Comparing methods with experiment: volume

C14H18N2S6 (P-1). Calculations give 10.54 Å³/atom with r²SCAN+rVV10. In the lab it is 10.94 Å³/atom (100 K, diffraction).

YCl3 (C2/m). Calculations give 32.5 Å³/atom with PBEsol, 36.09 Å³/atom with PBE and 35.49 Å³/atom with PBE0. In the lab it is 31.05 Å³/atom (diffraction).

C4H4CdN4O6 (P21/c). Calculations give 10.8 Å³/atom with r²SCAN+rVV10. In the lab it is 11.09 Å³/atom (150 K, diffraction).

Mg2SiO4 (Fd-3m). Calculations give 9.41 Å³/atom with PBEsol, 9.606 Å³/atom with GAM and 9.175 Å³/atom with LDA. Experiment gives 9.36 Å³/atom (diffraction).

Ca2BeSi2O7 (P-421m). Calculations give 11.53 Å³/atom with revTPSS, 11.41 Å³/atom with r2SCAN and 11.3 Å³/atom with r²SCAN+rVV10. In the lab it is 11.50 Å³/atom (diffraction).

EuPb3 (Pm-3m). Calculations give 29.24 Å³/atom with r²SCAN+rVV10, 29.99 Å³/atom with r2SCAN and 30.7 Å³/atom with PBE. Measurements give 29.74 Å³/atom (diffraction).

Cs3TiF7 (P4/mbm). Calculations give 19.54 Å³/atom with PBEsol, 21.63 Å³/atom with PBE and 20.29 Å³/atom with r2SCAN. Measurements give 20.60 Å³/atom (diffraction).

RbY(TeO3)2 (Pnma). Calculations give 18.89 Å³/atom with PBE0, 17.77 Å³/atom with PBEsol and 16.3 Å³/atom with LDA. In the lab it is 17.90 Å³/atom (298 K, diffraction).

Er2Al3Si2 (C2/m). Calculations give 18.48 Å³/atom with r2SCAN. In the lab it is 18.46 Å³/atom (diffraction).

C40H42 (P-1). Calculations give 8.834 Å³/atom with rVV10. In the lab it is 9.24 Å³/atom (100 K, diffraction).

jarosite-type RbFe3(SeO4)2(OH)6. Calculations give 11.04 Å³/atom with r²SCAN+U. Measurements give 10.84 Å³/atom (100 K, diffraction).

spinel MgRh2O4 (Fd-3m). Calculations give 10.8 Å³/atom with LDA, 11 Å³/atom with HSE06 and 11.15 Å³/atom with r2SCAN. In the lab it is 11.08 Å³/atom (diffraction).

C-type Dy2O3. Calculations give 15.18 Å³/atom with PBE, 14.87 Å³/atom with HSE06 and 14.66 Å³/atom with PBEsol. In the lab it is 15.01 Å³/atom (diffraction).

rhombohedral NaNbO3 (R3c). Calculations give 11.95 Å³/atom with HSE06, 12.34 Å³/atom with PBE and 11.92 Å³/atom with PBEsol. Experiment gives 11.93 Å³/atom (84 K, diffraction).

Ba2MnTe3 (Pnma). Calculations give 37.3 Å³/atom with r²SCANh, 37.17 Å³/atom with r2SCAN and 36.88 Å³/atom with SCAN. In the lab it is 36.36 Å³/atom (diffraction).

Cd3Al2Si3O12 (Ia-3d). Calculations give 10.33 Å³/atom with r2SCAN and 10.33 Å³/atom with PBE0. In the lab it is 10.16 Å³/atom (diffraction).